- matlockite-type BaFCl (P4/nmm): r2SCAN volume per atom 23 Å^3/atom [experiment: volume 23.25 Å³/atom (diffraction)]
- Tl2Al2SSe3 (P3m1): PBE+D3(BJ) volume per atom 27 Å^3/atom
- cadmium zinc mercury sulfide Cd$_9$ZnHg$_2$S$_{12}$ (Cm, #8): PBEsol volume per atom 24 Å^3/atom
- MoW2O9 (P-3m1): RPBE volume per atom 14 Å^3/atom
- HgGeSe$_2$ (Pmn2$_1$, #31): PBE (remark: doubtful: it relaxed to a cell whose proportions differ from the given one's by over 8%) volume per atom 27 Å^3/atom
- SnGeTe2 (Cm): PET-MAD-S 1.6 (machine-learned potential) (remark: doubtful) volume per atom 30 Å^3/atom
- RuNiGe2 (Pmn21): PET-OMat-S (machine-learned potential) volume per atom 14 Å^3/atom
- ordered InSe$_{0.5}$S$_{0.5}$ (Cm, #8): r2SCAN+rVV10 volume per atom 28 Å^3/atom